First-principles data

formula	space group	expt.	method	result
niobium oxytrifluoride	I4, #79	-	r2SCAN+rVV10	chain–chain binding energy E_bind 320 meV/Å; interchain Eb (no vdW correction) 120 meV/Å
SrCaFe₂O₅	C2, #5	-	PBE+U	density 4.41 g/cc
dolomite-type MgCd(CO₃)₂	R3̄, #148	-	r²SCAN	E_form -1.87 eV atom⁻¹
Tl2InCrF6	Fm-3m	-	r2SCAN+U	E_form -2.37 eV atom⁻¹
ordered HfSe₀.₅S₁.₅	P3̄m1, #164	-	rev-vdW-DF2	magnetization M 0.00 Bohr magnetons per atom
Ca₂Mg(BO₃)₂	C2/m, #12	-	r2SCAN+rVV10	bulk elastic modulus 128 GPa
Rb₂Cd₂O₃	P2₁/c, #14	-	r²SCAN	volume per atom 19.4 Å³/atom
BaEuNb₂O₆	P4/mmm, #123	-	r²SCAN	density 7.06 g/cc; ΔE vs. competing phases 19 meV/atom; cohesive energy (E_coh) 6.49 eV atom⁻¹; electronic DOS g(EF) 0.27 per eV per atom
Sr₃CaMnO₅	C2/m, #12	-	r2SCAN+U	density 4.80 g/cc; ΔE vs. competing phases 69 meV/atom
Na₃ScI₂Br₄	P2₁/c, #14	-	HSE	calculated lowest direct bandgap 4.01 eV
ZrVW₈	P4/n, #85	-	GGA-PBE	volume per atom 16.3 Å³/atom
Sr3Fe2O5	Immm	ordered moment = 2.76 μB (for Fe, at 1.4 K, by neutron diffraction, on a powder)	r2SCAN+rVV10	largest atomic magnetic moment 3.29 Bohr magnetons; magnetization 0.00 T; energy gain of the FM state over the most stable alternative spin configuration -114 meV per magnetic atom
CsInSe₂	Immm, #71	-	r2SCAN+rVV10	E_form -1.12 eV atom⁻¹
orthorhombic perovskite SmRhO₃	-	volume = 11.81 Å³/atom (294 K, diffraction)	GGA-PBE	volume per atom 12.1 Å³/atom
La₂CoSn₄	Amm2, #38	-	r²SCAN	volume per atom 26.6 Å³/atom
BiB₂AsO₆	P2₁, #4	-	HSE	magnetization M 0.00 Bohr magnetons per atom
NiHPO₄·3H₂O	P1, #1	-	r2SCAN+U+rVV10	density 2.78 g/cc
VRhSb	F-43m	-	r²SCAN	centroid of the occupied rhodium d states -3.41 eV
KCoPt₃O₈	R3̄m, #166	-	r²SCAN	bulk elastic modulus 52 GPa
CaAc₂P₂	P4/nmm, #129	-	r²SCAN	E_form -1.39 eV atom⁻¹
Na₂LiN	Fm3̄m, #225	-	r²SCAN	magnetization M 0.00 Bohr magnetons per atom
GdRuZn₂	Fm3̄m, #225	-	r²SCAN	volume per atom 17.2 Å³/atom
Li₃LuIn₂Pb₂	Pmmm, #47	-	r²SCAN	volume per atom 23.6 Å³/atom
LiSi2N3	Cc	-	GGA-PBE	E_form -1.07 eV atom⁻¹